Simulation summary

Si2CGe (R3m), +1.5% biaxial strain in the (0001) plane; PET-OMat-S (machine-learned potential); volume: 16.4 Å³ per atom
4H-stannic sulfide (P6_3mc); PBE+D3(BJ); volume: 22.6 Å³ per atom
ordered Ge0.75Sn0.25 (P2_1/m); r²SCAN; density: 5.415 g/cm³; mean distance to the nearest neighbour: 2.525 Å; lattice constant a: 6.879 Å; lattice constant b: 4.135 Å; lattice constant c: 7.257 Å; β of the conventional cell: 90.12 °
Al2CuRh (P2/m), on the lattice of NiCuAl2; GGA-PBEsol; density of states within about 0.2 eV of the Fermi level: 0.328 states/eV per atom; mean Fermi velocity: 7.134 10⁵ m/s
HfTi3O8 (Cmmm), -1.5% biaxial strain in the (010) plane; GGA-PBE (remark: doubtful); electron effective mass: 1.02 electron masses
LiGaGe (P63mc), +1% biaxial strain in the (0001) plane; rSCAN; volume: 17.5 Å³ per atom; vs expt.: unstrained LiGaGe (P63mc): volume 17.07 Å³/atom (diffraction)
Ni5CoFeMn (Pmm2); MEAM (force field); lowest optical phonon at the zone centre (negative if imaginary): 140.6 cm⁻¹
SnCu3 (Pm-3m), on the lattice of Pt3Sn; r²SCAN; density of states within about 0.2 eV of the Fermi level: 0.301 states/eV per atom; mean Fermi velocity: 10.91 10⁵ m/s